Computed values

TlCd2InO2(OH)4F2 [#1] by HSE06+D3 -> atomic volume 10.9 Å³/atom
Sr19CuIn12 [Pm] by r2SCAN meta-GGA -> atomic volume 38.5 Å³/atom
SrTi2O5 [#63] by r2SCAN meta-GGA -> atomic volume 13.9 Å³/atom; vs experiment: SrTi2O5 (Cmm2): volume 24.65 Å³/atom (diffraction)
BaRu2O6 [#162] by r2SCAN meta-GGA -> atomic volume 14.9 Å³/atom
YFe2O5 [#14] by r2SCAN+U -> atomic volume 11.2 Å³/atom
Ba2O(O2) [#60] by r2SCAN meta-GGA -> atomic volume 18.7 Å³/atom
ZrMnGe [P63mc] by r2SCAN meta-GGA -> atomic volume 17.1 Å³/atom
ZnNb5S12 [P2/c] by r2SCAN+rVV10 -> atomic volume 19.9 Å³/atom